Within r2SCAN, U2AsPS2 (#129) (1/1 superlattice) is found to have a ΔHf of -1.49 eV per atom.
Within r2SCAN, CrInFBr2 (#123) is found to have a ΔHf of -1.47 eV per atom.
Within PBEsol, Hf8VMo (P2/m) (1 + 1 superlattice) is found to have an atomic volume of 20.0 Å3/atom.
Within HSE06, InPdPtY (#186) is found to have an electronic density of states near the Fermi level (within about 0.4 eV) of 0.458 states/eV per atom.
HgMg2As2 (#156) was studied in EV93 (remark: doubtful: the gap is so narrow that the bands may be crossed or inverted), where its calculated electronic band gap equals 0.08 eV.
CoIrSi (#129) was studied in PBEsol+DMFT, where its maximum dynamically screened moment of a d shell in the paramagnetic state equals 0.298 Bohr magnetons, its largest unscreened (instantaneous) d-shell local moment equals 1.409 Bohr magnetons and its quasiparticle mass enhancement factor m*/mb equals 1.321.
AlRbAs (#12) was studied in PET-OMat-S+D3(BJ) (machine-learned potential), where its elastic Debye temperature θD equals 246.4 K.
Within PBEsol, Mg4HgCdS2Te3Se (#8) (2/2 superlattice) is found to have an atomic volume of 28.8 Å3/atom.
Within HSE06, post-perovskite IrCaO3 is found to have a calculated electronic band gap of 0.00 eV. As measured, IrCaO3 (Cmcm) has a band gap of 0.34 eV (post-perovskite, resistivity).
Within PET-MAD-S 1.6 (machine-learned potential), CuBaGe2 (#63) is found to have a K0 of 60 GPa.
Within r2SCAN, Zn2Rh2Ir2TiTa (#115) (1/1 superlattice) (remark: doubtful: the average over energy may be far from the value at the Fermi level itself, and can even change the other way) is found to have an electronic density of states near the Fermi level (within about 0.4 eV) of 0.288 states/eV per atom.
Within r2SCAN, Rh2IrCoMo2Ta2 (#47) (2/2 superlattice) is found to have an avg. distance from Co to its 12 NNs of 2.731 Å.